Measurements on BiFeO3 (R3c) find a highest zone-centre phonon of 598.84 cm⁻¹ (R3c, E mode, highest Raman-active mode). Calculations on rhombohedral BiFeO3 (R3c) with HSE06 (remark: without LO-TO splitting) yield a top zone-centre optical mode of 675 1/cm.

Calculations on Ga5 In1 N7 Sc1 (#160) with PBEsol yield an electron effective mass m* of 0.16 mₑ.

Calculations on Cd1 O6 Sn2 Sr1 (#146) with PBEsol yield an electron effective mass m* of 0.24 mₑ.

With AM05, we obtain for B7 N6 P1 (#160) a calculated energy band gap of 0.00 eV.

Calculations on ZnScZr2 (P4mm) (on the lattice of MgScZr2) with PBEsol yield a basal-plane ρλ of 13.89 10⁻¹⁶ Ω m² and a ρ_0λ along c of 25.27 10⁻¹⁶ Ω m².

With rVV10, we obtain for Bi1 S1 Sb1 Se1 Te1 (#8) (biaxially strained by +2% in the (100) plane, cell otherwise fixed) a calculated energy band gap of 0.24 eV.

With rVV10, we obtain for barium metatantalate (#12) (remark: doubtful: it includes the strain energy of another functional's geometry) a formation energy from the elements of -3.16 eV atom⁻¹.

Experiment gives Al0.75Ga0.25N (alloy, wurtzite, P63mc) a band gap of 5.25 eV (film, 300 K, deep-UV photoluminescence). Calculations on Al3 Ga1 N4 (#166) (biaxially strained by -3% in the (0001) plane, cell otherwise fixed) with HSE06 yield a calculated energy band gap of 4.83 eV.

With r²SCAN, we obtain for As1 Li1 Ru1 (#189) a formation energy from the elements of -0.46 eV atom⁻¹.

With TM, we obtain for Cs2PbBr4 (C2/m) (-2% biaxial strain in the (010) plane) a calculated energy band gap of 2.81 eV.

With HSE06, we obtain for Cs1 Se4 Tl1 Y2 (#187) a calculated smallest direct gap of 3.053 eV.

Experiment gives SrCuSF (P4/nmm) a volume of 16.94 Å³/atom (diffraction). With AM05, we obtain for SrCuSF (P4/nmm) a cell volume per atom of 16.6 A^3/atom.

Calculations on GeSi5 (P3m1) (at 1 GPa) with r²SCAN yield a lattice constant a of 3.858 Å, a lattice parameter c of 9.442 Å, a mass per unit volume of 2.907 g/cc, a mean nearest-neighbor separation of 2.352 Å, a shortest Si–neighbor distance in the first coordination shell of 2.341 Å and a maximum first-shell bond length around silicon of 2.394 Å.

With PET-MAD-S 1.6 (machine-learned potential), we obtain for Bi2 Cd2 K1 Na1 (#99) a bulk modulus K of 22 GPa.

With PET-OMat-S+D3(BJ) (machine-learned potential), we obtain for diarsenic triselenide (#12) a lowest zone-center optical phonon frequency (negative if imaginary) of 57.32 1/cm.

With MACE-MPA-0+D3(BJ) (machine-learned potential), we obtain for S2 Se4 Zr3 (#156) a formation energy from the elements of -1.45 eV atom⁻¹.